Simulation summary

Formula  Symmetry  Case  measured  Functional  Remark  Volume [Å³ per atom]
Sr2TiSnO6  P4/mcc, no. 124  -  -  optB88-vdW  -  12.8
KAu3S2  C2/m  -  -  PET-MAD-S 1.6+D3(BJ) (machine-learned potential)  doubtful: it relaxed to a cell whose proportions differ from the given one's by over 8%  24.0
HgZnAl6  P4/mmm, no. 123  (110) biaxial strain, ε = -2.4%  -  DFT-PBEsol  -  16.5
In3Al3Sb3PAs2  Cm, no. 8  under 0.5 GPa pressure  -  DFT-PBE  -  28.9
SiC  P3m1, no. 156  -  SiC (24-layer polytype, R3m): volume 10.37 Å³/atom (diffraction)  DFT-PBE  -  10.7
Ga3AlP4  Amm2, no. 38  (001) biaxial strain, ε = +0.75%  -  GFN1-xTB (tight binding)  -  22.4
ZrNb2N3  I4/mmm  -  -  DFT-r2SCAN  -  11.3
PtHgPb  Imma  -  -  DFT-PBE  -  23.3
Co4HfNbSi4  Cmmm  +0.8% biaxial strain in the (010) plane  -  DFT (LDA)  -  12.6
Al3P2As  I-4m2, no. 119  -  -  DFT-PBE  -  21.7
Pd2Na  P6_3/mmc, no. 194  -  -  DFT-PBE  -  18.4
Ga2TeSe  R3m, no. 160  (0001) biaxial strain, ε = -1.2%  -  rev-vdW-DF2  -  27.4
Mg2GeO4  P-3m1, no. 164  -0.8% [11-20] uniaxial strain  unstrained Mg2GeO4 (Fd-3m): volume 10.01 Å³/atom (diffraction)  PET-MAD-S 1.6+D3(BJ) (machine-learned potential)  -  10.8
AgCuGa2Se4  I-4, no. 82  -  -  PET-MAD-S 1.6 (machine-learned potential)  -  23.4
α-NiS  P63/mmc  -  volume 13.60 Å³/atom (diffraction)  DFT-PBE  -  13.4
TiSi  F-43m, no. 216  -  -  PET-MAD-S 1.6 (machine-learned potential)  -  23.9